{"compound": "Ta2Nb10SnC4P7", "space_group": "P-6m2", "method": "r2SCAN", "bulk elastic modulus [GPa]": 207}
{"compound": "CdSrPF", "space_group": "P4/nmm, #129", "method": "r²SCAN+rVV10", "bulk elastic modulus [GPa]": 60}
{"compound": "BaC6", "space_group": "P6_3/mmc, #194", "method": "r2SCAN", "bulk elastic modulus [GPa]": 147}
{"compound": "Fe3CoSi8", "space_group": "C2/m", "method": "r2SCAN", "bulk elastic modulus [GPa]": 191}
{"compound": "Y2B2O", "space_group": "R-3m, #166", "method": "r2SCAN", "bulk elastic modulus [GPa]": 161}
{"compound": "V2SiO4", "space_group": "Pmma, #51", "method": "r2SCAN", "bulk elastic modulus [GPa]": 193}
{"compound": "Zn7Be5P8", "space_group": "P-4m2, #115", "method": "r2SCAN", "bulk elastic modulus [GPa]": 87}
{"compound": "Fe6Be2H", "space_group": "Fm-3m", "method": "r2SCAN", "bulk elastic modulus [GPa]": 182}
{"compound": "scandium orthoaluminate perovskite", "space_group": "Pnma, #62", "method": "r2SCAN", "bulk elastic modulus [GPa]": 228, "expt.": "bulk modulus 218 GPa (isothermal equation of state from diffraction to 5.2 GPa)"}
{"compound": "WTiC2", "space_group": "P4/mmm, #123", "method": "PBEsol", "bulk elastic modulus [GPa]": 340}
{"compound": "AlRe6Zr6Si5", "space_group": "P-62m, #189", "method": "PBEsol", "bulk elastic modulus [GPa]": 216}
{"compound": "Zn2BeP2", "space_group": "P1, #1", "method": "r2SCAN", "bulk elastic modulus [GPa]": 76}
{"compound": "NbW9", "space_group": "P2/m", "method": "r2SCAN", "bulk elastic modulus [GPa]": 304}
{"compound": "La3Ti4O12", "space_group": "Im-3", "method": "r2SCAN", "bulk elastic modulus [GPa]": 197}
{"compound": "Sn4In3O12", "space_group": "R3, #146", "method": "r2SCAN", "bulk elastic modulus [GPa]": 179}
{"compound": "NbS", "space_group": "P-6m2", "method": "r2SCAN", "bulk elastic modulus [GPa]": 189}
{"compound": "Hf6CuSn2", "space_group": "P-62m", "method": "r²SCAN+rVV10", "bulk elastic modulus [GPa]": 129}
{"compound": "CoTa3B5", "space_group": "P-62c, #190", "method": "r2SCAN", "bulk elastic modulus [GPa]": 306}
{"compound": "TaNbCH", "space_group": "P3m1", "method": "r2SCAN", "bulk elastic modulus [GPa]": 236}
{"compound": "AlNiSc", "space_group": "Cmcm, #63", "method": "r2SCAN", "bulk elastic modulus [GPa]": 122}
{"compound": "Al2V3TaTiC3", "space_group": "R3m, #160", "method": "r2SCAN", "bulk elastic modulus [GPa]": 196}
{"compound": "Re4Ti3Zr", "space_group": "Im-3m, #229", "method": "PBEsol", "bulk elastic modulus [GPa]": 234}
{"compound": "Ti5Ga4O16", "space_group": "C2/m, #12", "method": "r2SCAN", "bulk elastic modulus [GPa]": 188}
{"compound": "ZnOsHf2", "space_group": "P2_1/m, #11", "method": "r2SCAN", "bulk elastic modulus [GPa]": 130}
{"compound": "Ti3Si", "space_group": "Pnma, #62", "method": "r2SCAN", "bulk elastic modulus [GPa]": 123}
{"compound": "Zr9O10", "space_group": "C2", "method": "r2SCAN", "bulk elastic modulus [GPa]": 211}
{"compound": "Ga4Ti8N", "space_group": "P4/mmm, #123", "method": "r2SCAN", "bulk elastic modulus [GPa]": 142}
{"compound": "Hf6AgAu", "space_group": "P4/mmm", "method": "r2SCAN", "bulk elastic modulus [GPa]": 120}
{"compound": "AlNiHf6Sb", "space_group": "I4cm, #108", "method": "r2SCAN", "bulk elastic modulus [GPa]": 123}
{"compound": "Ga6ZnGeP8", "space_group": "P-42m, #111", "method": "r2SCAN", "bulk elastic modulus [GPa]": 87}
{"compound": "Ta2TiC", "space_group": "P4/nmm, #129", "method": "PBEsol", "bulk elastic modulus [GPa]": 215}
{"compound": "Al2Si3C4O", "space_group": "P21", "method": "r²SCAN+rVV10", "bulk elastic modulus [GPa]": 198}